First-principles data

Formula, Space group, System, Theory, Remark, Result, expt.
CuNiS₂, P6₃/mmc, -, MACE-MPA-0 (machine-learned potential), -, incompressibility 75 GPa, -
SnPtS₄, P3m1, (0001)-plane biaxial strain: -1%, B3LYP, -, calculated band gap 1.9 eV, -
Al₂SSe₂, Cc, +1% axial strain along [001] at fixed cross-section, TASK, -, calculated band gap 4.4 eV, -
Ba₂RuNbO₆, P4/mmm, ordered P4/mmm structure with 67% unlike-atom pairs, PET-OMat-S (machine-learned potential), -, volume per atom 14 Å³/atom, -
ordered Mg₀.₂₅Cd₀.₇₅Se, C2/m, uniaxial strain ε = +3% along [100], HSE, -, calculated band gap 0.6 eV, -
Pd₇Al₃, C2/m, (010)-plane biaxial strain: -0.8%, r2SCAN+SOC, -, average DOS within approximately ±0.2 eV of the Fermi level 0.291 states/eV per atom, -
silver tetracyanoborate, P4̄3m, -, PET-OMat-S (machine-learned potential), -, volume per atom 19 Å³/atom, -
La₄Ag₅Au, Amm2, -, GGA-PBEsol, -, ΘD (elastic) 163.9 K, -
cubic perovskite lanthanum aluminate, -, (001)-plane biaxial strain: -2%, r²SCAN, -, calculated band gap 3.6 eV, "unstrained LaAlO3 (R-3c): band gap 5.6 eV (single crystal, optical measurement)"
Nb2TaMo6, C2/m, -, PET-OMat-S (machine-learned potential), -, volume per atom 17 Å³/atom, -
Nb₂MoReTe₈, P3m1, -, rVV10, -, average DOS within approximately ±0.4 eV of the Fermi level 0.622 states/eV per atom; largest local magnetic moment (spin contribution) 0.292 Bohr magnetons, -
EuCo₂Sb₂, I4/mmm, -, SevenNet-l3i5 (machine-learned potential), -, minimum optical phonon frequency ω_min at the Γ point (imaginary modes negative) -52.72 cm⁻¹, -
WTaSiGe₃, C2, -, MS0, doubtful: it includes the strain energy of another functional's geometry, formation enthalpy 0.0 eV/atom, -
LuPt₃Ge, P4mm, -, optB88-vdW, -, average DOS within approximately ±0.2 eV of the Fermi level 0.356 states/eV per atom, -
CoPtBr₆, C2/m, "AFM, alternating (001) planes", rVV10, -, volume per atom 28 Å³/atom, -
molybdenum diphosphide, Cmc2₁, uniaxial strain ε = +0.75% along [100], HSE, -, average DOS within approximately ±0.2 eV of the Fermi level 0.121 states/eV per atom; strain-induced change in total energy 0.846 meV per atom; uniaxial stress (tension positive) 2.354 GPa, -
VIr₃, Pm3̄m, -, PBEsol+SOC, -, average DOS within approximately ±0.2 eV of the Fermi level 0.593 states/eV per atom, -
Ba6ZrO8, Fm-3m, -, LDA, -, formation enthalpy -3.0 eV/atom, -
MnPd, P4/mmm, -, r²SCAN, not the ground state, magnetic moment 2.3 Bohr magnetons per atom, -
PtNi, R3̄m, -, MS2, -, average DOS within approximately ±0.2 eV of the Fermi level 0.407 states/eV per atom; mean Fermi velocity ⟨vF⟩ 7.126 10⁵ m/s; spin polarization near the Fermi level -5.49 %; largest local magnetic moment (spin contribution) 1.098 Bohr magnetons, "Ni0.5Pt0.5 (alloy, Fm-3m): ordered moment 0.28 μB (for Ni, magnetic diffuse neutron scattering)"
NiPt2Cu3, Pmmm, -, r²SCAN, -, magnetic moment 0.2 Bohr magnetons per atom, -
Zn₃PbTe₄, P4̄3m, -, MACE-MPA-0 (machine-learned potential), -, formation enthalpy -0.3 eV/atom, -
MgZn2InGaO6, Pm, +1% biaxial strain in the (001) plane, GGA-PBEsol, -, electron effective mass m* 0.19 m_0, -
NbW₃Se₆Te₂, P6̄m2, uniaxial strain ε = +1.6% along [11̄00], r2SCAN+D3(BJ), -, average DOS within approximately ±0.4 eV of the Fermi level 0.249 states/eV per atom; strain-induced change in total energy 0.763 meV per atom; uniaxial stress (tension positive) 1.233 GPa, -
orthorhombic magnesium silicon nitride, -, -, mBJ, -, electron effective mass m* 0.39 m_0, -
Ba2Cu6In, P-3m1, -, PET-OMat-S (machine-learned potential), -, elastic constant C44 27.44 GPa; ν (Hill average) 0.398, -
NpSe, Pm-3m, -, MACE-MPA-0 (machine-learned potential), without LO-TO splitting, top zone-centre optical mode 128 cm⁻¹, -
CO2, Pnma, at 2 GPa, HSE06+D3, -, calculated band gap 8.5 eV, -
Sc₂AsTe, P6₃/mmc, -, PBEsol+SOC, -, average DOS within approximately ±0.2 eV of the Fermi level 0.524 states/eV per atom, -
Ag₈Sn₃, C2/m, -, MS0, doubtful: it includes the strain energy of another functional's geometry, formation enthalpy 0.0 eV/atom, -
Fe₂Co₄AlSi, P4/nmm, lattice fixed to that of Fe₂Co₄AlGa, r²SCAN, -, mean NN distance 2.436 Å; mean distance d_avg of the 8 nearest atoms from the Si site 2.431 Å, -
CsNaLiNiO₂, I4̄m2, -, r²SCAN, -, minimum optical phonon frequency ω_min at the Γ point (imaginary modes negative) -534.8 cm⁻¹, -